Computed values

DFT-LDA run on t-Te finished: volume = 30.9 A^3/atom [experimental value: volume 33.77 Å³/atom (diffraction)]
GGA-PBE run on Ba1 Ni8 Sn2 Zr1 (space group #65), uniaxial strain ε = -0.75% along [100] finished: longest center-to-vertex distance in the Zr coordination polyhedron = 3.288 Å, average Poisson strain = 0.245 %
MACE-MPA-0 (machine-learned potential) run on cubic K3Sb (space group Fm-3m), at 1 GPa finished: lowest zone-center optical phonon frequency (negative if imaginary) = 80.79 cm⁻¹
DFT-LDA run on L12 ScIr3 finished: VRH Poisson's ratio = 0.303, longitudinal sound speed in the polycrystalline material = 5.124 km s⁻¹, transverse sound velocity vt of the polycrystalline aggregate = 2.724 km s⁻¹, Debye temperature (elastic) = 372.1 K